Computed values

DFT (r2SCAN) gives YPdAl5 in P4/mmm an a of 4.305 angstrom and a unit-cell parameter c of 6.876 angstrom.
Experimentally, PNF2 (Cmc21) has a = 8.69, b = 5.38, c = 4.86 Å (217 K, X-ray fibre diffraction, on the paper's own axes). HSE06+D3 gives PNF2 in Cmc21 (remark: doubtful: two programs disagree under rVV10) an a of 8.505 angstrom and a b lattice parameter of 5.253 angstrom.
DFT (r2SCAN) predicts that orthorhombic GaAlAg₄ in No. 26 has an a of 3.013 angstrom, a b lattice parameter of 9.508 angstrom, a unit-cell parameter c of 6.990 angstrom, a ρ of 8.761 g/cm3, an average nearest-neighbor distance ⟨dNN⟩ of 2.719 angstrom and an Ag–neighbour distance averaged over the 12 closest atoms of 2.901 angstrom.
DFT (r2SCAN) predicts that S substituting for F (site 1 of 3) in NiBF5 in C2/c (1 in 20) (remark: not the ground state) has an a of 7.438 angstrom, a b lattice parameter of 7.319 angstrom, a unit-cell parameter c of 7.334 angstrom, an average distance from the impurity site to the 2 nearest atoms of 2.178 angstrom and a relative change in volume per atom of 6.598 %.
DFT (r2SCAN) gives a substitutional nickel impurity at the copper site (NiCu) (next to 6 Co and 6 Cu) in rhombohedral Cu₄Co₃ in No. 166 (25% Ni) an a of 2.476 angstrom, a unit-cell parameter c of 43.79 angstrom, an average distance from the impurity site to the 12 nearest atoms of 2.477 angstrom and a relative change in volume per atom of -1.684 %.
DFT (r2SCAN) predicts that a substitutional manganese impurity at the cobalt site (MnCo) (site 2 of 2) in tetragonal NiPt₅Co₄ in No. 123 (12.5% Mn) has an a of 2.698 angstrom, a unit-cell parameter c of 18.46 angstrom, an average distance from the impurity site to the 12 nearest atoms of 2.708 angstrom and a relative change in volume per atom of 1.126 %.
DFT (r2SCAN) predicts that a substitutional cobalt impurity at the nickel site (CoNi) (next to 3 Ga, 1 La, 3 Ni and 3 Y) in hexagonal Ga₂Ni₄YLa in No. 187 (1 in 16) has an a of 4.141 angstrom, a unit-cell parameter c of 9.298 angstrom, an average distance from the impurity site to the 10 nearest atoms of 2.662 angstrom and a relative change in volume per atom of -0.006 %.
DFT (r2SCAN) gives monoclinic Ba₂SiTe₄ in No. 11 an a of 7.605 angstrom, a b lattice parameter of 7.677 angstrom and a unit-cell parameter c of 9.672 angstrom.
r²SCAN+D3(BJ) predicts that monoclinic Pt₂S₃ in No. 12 has an a of 6.183 angstrom, a b lattice parameter of 3.570 angstrom and a unit-cell parameter c of 16.31 angstrom.
DFT (PBEsol) gives a substitutional selenium impurity at the tantalum site (SeTa) in fergusonite TaGdO₄ in No. 15 (1 in 4) an a of 6.979 angstrom, a b lattice parameter of 11.04 angstrom, a unit-cell parameter c of 5.055 angstrom, an average distance from the impurity site to the 4 nearest atoms of 1.827 angstrom and a relative change in volume per atom of 0.175 %.
DFT (r2SCAN) predicts that BaCa in P4/nmm has an a of 4.833 angstrom, a unit-cell parameter c of 9.186 angstrom, a ρ of 2.746 g/cm3, an average nearest-neighbor distance ⟨dNN⟩ of 4.012 angstrom and a minimum atomic pair distance r_min of 3.913 angstrom.
HSE06+D3 predicts that trigonal Sn₃ZrS₈ in No. 156 has an a of 3.652 angstrom and a unit-cell parameter c of 24.39 angstrom.